Q: What does r2SCAN meta-GGA give for ringwoodite (dimagnesium silicate)?
A: The heat of formation is -3.0 eV atom⁻¹.
In experiments on it, the formation enthalpy is -3.18 eV/atom (spinel, 298 K).

Task: estimate the HSE06 hybrid DFT result for MgBeMn$_2$Ga$_4$Mo$_3$O$_{16}$ (space group P3m1).
Answer: calculated electronic band gap 2.2 eV

Task: estimate the r2SCAN meta-GGA result for L12 triiron aluminide.
Answer: maximum atomic magnetic moment μ$_{max}$ 2.58 μB, magnetic polarization J 1.74 T, magnitude of the spin polarisation P at the Fermi energy 48 % and energetic preference for ferromagnetism over the lowest-lying alternative ordering 136 meV per magnetic atom
In the lab, Fe3Al (Fm-3m) shows a saturation magnetisation of 1.4 T. In the lab, Fe3Al (bcc, CsCl superlattice) shows an ordered moment of 2.14 μB (for Fe, Fe II site).

Q: What does r2SCAN+rVV10 give for a KZn4As2P(10-14) slab (space group R-3m)?
A: The ionization potential (IP) is 3.7 eV.

Q: What does HSE06 hybrid DFT give for Al$_2$HfS$_4$ (space group P3m1)?
A: The calculated electronic band gap is 1.4 eV.

Q: What does r2SCAN+rVV10 give for GeNbCl$_5$F$_3$ (space group P$\bar{1}$)?
A: The cell volume per atom is 23 Å3/atom.

Q: What does Boltzmann equation in the hybrid HSE06 give for Y$_4$O$_4$S$_3$ (space group Amm2) (temperature: 300)?
A: The HSE06-BTE ⟨κ$_l$⟩ at 300 K is 6.54 W/m-K, the lattice thermal conductivity along the least conductive direction at 300 K (BTE, HSE06) is 3.51 W/m-K, the ratio of maximum to minimum directional lattice thermal conductivity at 300 K from the Boltzmann transport equation with HSE06 is 2.55, the average phonon linewidth as a percentage of frequency at 300 K from a BTE calculation at the HSE06 level is 1.59 % and the HSE06 BTE fraction of phonon thermal conductivity arising from intermode tunneling at 300 K is 4.27 %.

Q: What does anisotropic Eliashberg theory in r2SCAN give for ThPt (space group Cmcm)?
A: The anisotropic Migdal–Eliashberg critical temperature T$_c$ calculated with r²SCAN is 0.0 K.
Experimentally, it has a superconducting temperature of 0.44 K (B_f).

Q: What does r2SCAN+rVV10 give for 2H delafossite AuAlO$_2$?
A: The cell volume per atom is 11 Å3/atom.

Q: What does r2SCAN meta-GGA give for VCoSi (space group P$\bar{6}$2m)?
A: The heat of formation is -0.5 eV atom⁻¹.

Task: estimate the r2SCAN+rVV10 result for AgTiO(AsO$_4$) (space group Pna2$_1$).
Answer: heat of formation -1.9 eV atom⁻¹

Task: estimate the HSE06 hybrid DFT result for wurtz-stannite Ag$_2$CdGeS$_4$.
Answer: calculated minimum direct energy gap 1.76 eV
In the lab, Ag2CdGeS4 (Pna21) shows a band gap of 2.32 eV (UV/vis/NIR diffuse reflectance).

Task: estimate the HSE06 hybrid DFT result for 2H-tungsten(IV) selenide.
Answer: smallest HSE06 direct gap between the first and second conduction bands near the band edge (up to 5 eV) 0.73 eV and limited electron m*$_{DOS}$ (HSE06) 1.55 m_0

Q: What does revTPSS give for TaRu$_3$C (space group Pm$\bar{3}$m)?
A: The density ρ is 12.76 g/cm^3 and the density of states at the Fermi energy is 0.66 per eV per atom.

Task: estimate the Boltzmann equation in PET-MAD, on a structure that the potential relaxed and DFT didn't result for Lu$_2$HfS$_5$ (space group C2/m) (temperature: 300).
Answer: ratio of coherences' conductivity κ$_C$ to total lattice thermal conductivity at 300 K (Boltzmann equation, machine-learned force field) 4.00 %, MLIP-BTE mean free path Λ$_{50}$ at 50% thermal conductivity accumulation at 300 K 30.8 nm, κ$_{lat}$ (a axis, 300 K, MLIP-BTE) 3.70 W/m-K, b-axis lattice thermal conductivity at 300 K (machine-learned interatomic potential, phonon BTE) 6.45 W/m-K and c-axis lattice thermal conductivity at 300 K from the Boltzmann transport equation with a machine-learned potential 1.72 W/m-K

Q: What does r2SCAN meta-GGA give for cubic lanthanum oxide fluoride (space group F$\bar{4}$3m)?
A: The calculated minimum direct energy gap is 5.37 eV.

Task: estimate the r2SCAN+rVV10 result for the (001) surface of RaPtH3 (space group C2/c).
Answer: surface energy γ 0.5 J m⁻²

Task: estimate the r2SCAN+U result for Cr$_8$O$_{21}$ (space group P$\bar{1}$).
Answer: calculated minimum direct energy gap 1.56 eV

Task: estimate the r2SCAN+U result for Co$_2$V$_2$O$_7$ (cobalt(II) pyrovanadate) (space group P2$_1$/c).
Answer: bulk modulus B 109 GPa

Task: estimate the r2SCAN meta-GGA result for ThNiSn (space group Pnma).
Answer: phonon mean-free-path at a normalised accumulated thermal conductivity of 0.5 at 300 K (Peierls–Boltzmann equation, r²SCAN) 18.1 nm and r2SCAN BTE 4ph share of heat-carrying phonon scattering at T = 300 K 18.4 %

Task: estimate the HSE06 hybrid DFT result for InGaTeO$_6$ (space group P312).
Answer: total magnetic moment per atom 0.0 μB/atom

Task: estimate the Boltzmann equation in PET-MAD, on a structure that the potential relaxed and DFT didn't result for Ga$_2$Se$_3$ (gallium sesquiselenide) (space group P6$_1$) (temperature: 300).
Answer: ratio of coherences' conductivity κ$_C$ to total lattice thermal conductivity at 300 K (Boltzmann equation, machine-learned force field) 3.89 %, relative contribution of four-phonon processes to the scattering of heat-carrying modes at 300 K, from the Boltzmann transport equation with a machine-learned potential 11.3 %, MLIP-BTE mean free path Λ$_{50}$ at 50% thermal conductivity accumulation at 300 K 76.9 nm, κ$_{lat}$ (a axis, 300 K, MLIP-BTE) 3.44 W/m-K, b-axis lattice thermal conductivity at 300 K (machine-learned interatomic potential, phonon BTE) 3.44 W/m-K and c-axis lattice thermal conductivity at 300 K from the Boltzmann transport equation with a machine-learned potential 3.86 W/m-K
When Ga2Se3 (defect zinc blende, F-43m) is measured, the thermal conductivity is 0.51 W/(m K) (lattice part).

Q: What does r2SCAN meta-GGA give for Mn2FeB4 (space group Immm)?
A: The density ρ is 6.06 g/cm^3, the formation energy ΔE$_{cp}$ relative to the most competing phases is 89 meV/atom, the cohesive energy E$_c$ is 5.40 eV atom⁻¹ and the density of states at the Fermi energy is 0.34 per eV per atom.

Task: estimate the DFT (PBEsol) result for Os$_4$AlSi$_3$ (110) (space group P4/mmm).
Answer: vacuum work function 5.1 eV